DFT results

According to MN15, SrPbBaBN3 (I4/mmm) (remark: doubtful: it includes the strain energy of another functional's geometry) has an energy of mixing from Sr2BaBN3 and Pb2BaBN3 in the P4/mmm structure of -34.77 meV/atom.
At the hybrid DFT (HSE06) level, the (001) surface plane of Cu2ScSi (Cmcm, no. 63) (6.3 Å film) (remark: doubtful: it includes the strain energy of another functional's geometry) shows a surface energy of 1.61 J/m².
At the DFT (r2SCAN) level, neutral Ir on the Ag site (IrAg) (site 2 of 3) in Ag5IrSc6 (C2/m, no. 12) (36-atom cell) shows a density of states within about 0.4 eV of the Fermi level of 0.702 states/eV per atom.
According to DFT-PBEsol, CoGaHfNi (F-43m, no. 216) has a lowest optical phonon at the zone centre (negative if imaginary) of 150.6 cm⁻¹.
According to r2SCAN+SOC, Pt at the Pd position (PtPd) (site 3 of 3) in InLa2Pd4Si3 (P-4m2, no. 115) (1 in 16) has a density of states within about 0.4 eV of the Fermi level of 0.526 states/eV per atom.
At the hybrid DFT (HSE06) level, a neutral Pd vacancy (VPd) in IrPdTi6 (Pm-3, no. 200) (32-atom cell, from the pure elements) (remark: doubtful: it includes the strain energy of another functional's geometry) shows a defect formation energy of 4.14 eV.
At the DFT-PBEsol level, neutral Ag on the Ni site (AgNi) in AgMg2Ni (P4/mmm, no. 123) (32-atom cell, from the pure elements) shows a defect formation energy of -0.08 eV.
According to DFT-PBEsol, Ag at the Pt position (AgPt) (site 1 of 3) in Ba2Ga3Pt4Sb (C222, no. 21) (1 in 12) has a substitution energy of 0.94 eV.
According to PBEsol+DMFT, a neutral Mg-on-Al antisite (site 2 of 2) in MgFeRh4Al2 (P4/mmm) (32-atom cell) has a largest lasting moment of a d shell in the paramagnet of 2.952 μB and a largest instantaneous moment of a d shell of 3.095 μB.
At the PET-OMAD-S (machine-learned potential) level, Ge6TaTi2 (C222, no. 21) shows an energy of formation of -0.45 eV per atom.
According to PET-MAD-S 1.6 (machine-learned potential), Rh at the Ti position (RhTi) in δ′-NTi2 (1 in 20) has a substitution energy of 1.83 eV.
At the hybrid DFT (HSE06) level, a (010) film of CaAuZn2 (about 10 Å thick (on the ordered crystal's own axes), with Mg for the outermost Ca) shows a work function of 3.71 eV.
According to DFT-PBEsol, the (110) surface plane of Ga4Mg2Zn3 (Fmmm, no. 69) (4.4 Å film) (remark: doubtful: the cells may differ in a second way, such as a distortion that only some of them made, so their differences needn't come from the stated change) has a work function of 4.14 eV.
According to DFT (r2SCAN), a neutral Se vacancy (site 2 of 2) in Cd5Zn5S8Se2 (Cm) (40-atom cell) has a mean outward shift of the defect site's first shell of neighbours of -0.257 Å and a largest shift of a host atom of 0.664 Å.
Measurements on bulk GeS (Pnma) find a smallest direct gap of 1.6 eV (single crystal, room-temperature absorption). At the HISS level, a freestanding sheet of GeS (P63mc, no. 186) (3 layers) shows a theoretical smallest direct gap of 1.387 eV.
At the DFT (LDA) level, the (110) surface plane of In2NiPd (Fm-3m, no. 225) (6.8 Å film) shows a density of states within about 0.2 eV of the Fermi level of 0.619 states/eV per atom.
At the HSE12s level, Rh substituting for Si in CsCl-type RuSi (Pm-3m) (1 in 16) shows a density of states within about 0.4 eV of the Fermi level of 0.143 states/eV per atom.
At the HISS level, BaFO4Ru (C2/m, no. 12) (remark: doubtful: the cells may be in different spin or electronic states, so their differences needn't come from the stated change) shows a theoretical widest gap near the Fermi level of 2.540 eV, a theoretical gap between filled and empty levels of 0.061 eV and a largest spin moment on one atom of 0.545 μB.
At the B1WC level, Ni at the Li position (NiLi) in AsCuLi2S4 (I-42m, no. 121) (1 in 8) (remark: doubtful: the run may have ended in a false, metastable or unconverged electronic or spin state) shows a theoretical widest gap near the Fermi level of 0.534 eV, a theoretical gap between filled and empty levels of 0.000 eV and a largest spin moment on one atom of 0.805 μB.
At the DFT (r2SCAN) level, the (010) surface plane of Ca3Ga3Ni2 (C2/m, no. 12) (10.2 Å film) (remark: doubtful) shows a density of states within about 0.2 eV of the Fermi level of 0.485 states/eV per atom.
According to PET-MAD-S 1.6 (machine-learned potential), BHfN4Zr4 (Cm, no. 8) has an energy of formation of -1.75 eV per atom.
At the hybrid DFT (HSE06) level, Pb at the In position (PbIn) in AgHfInS4 (Imma, no. 74) (1 in 4) shows a substitution energy of 1.41 eV.
According to DFT (r2SCAN), a neutral Si vacancy (next to 8 Mo and 2 Si) in TaVMo8Si6 (C2) (32-atom cell, from the pure elements) has a defect formation energy of 2.35 eV.
At the DFT (r2SCAN) level, Cd at the In position (CdIn) in Au6In (P4/mmm, no. 123) (1 in 4) shows a lattice constant a of 4.046 Å, a lattice constant c of 8.263 Å, a mean distance from the doped site to its 12 nearest neighbours of 2.935 Å and a change in volume per atom of -0.178 %.
According to DFT-PBEsol, the neutral Zr self-interstitial (Zr_{i}) in HfN4Ti4Zr3 (Pm, no. 6) (24-atom cell, from the pure elements) has a defect formation energy of 4.59 eV.
At the r2SCAN+D3(BJ) level, a sheet of InGa2Te2Se (Cm) (2 layers) shows a cleavage energy of 0.27 J/m².
At the DFT-PBEsol level, Bi2PY3 (P-3m1, no. 164) shows a volume of 27.2 Å³ per atom.
At the DFT (r2SCAN) level, Bi at the Sn position (BiSn) (5-fold site) in Rh4Sn3Sr2Zn (C222, no. 21) (1 in 9) shows a density of states within about 0.4 eV of the Fermi level of 0.471 states/eV per atom.
At the r2SCAN+D4 level, the (11-20) surface plane of MgS2 (R-3m, no. 166) (7.9 Å film) (remark: doubtful: it includes the strain energy of another functional's geometry) shows a surface energy of 0.75 J/m².
According to DFT-PBEsol, a (001) film of MnNi2 (about 11 Å thick ({100} on the underlying cubic axes), with Pd for the outermost Mn) has a work function of 5.12 eV.
Experiment gives AlOs (Pm-3m) a formation enthalpy of -77 kJ/mol (powder, direct synthesis calorimetry). According to r2SCAN+rVV10, B2 AlOs (remark: doubtful: it includes the strain energy of another functional's geometry) has an energy of formation of -0.47 eV per atom.
At the vdW-DF3-opt2 level, the (11-20) surface plane of GeN2SiV4 (P-6m2, no. 187) (7.3 Å film) (remark: doubtful: it includes the strain energy of another functional's geometry) shows a surface energy of 2.25 J/m².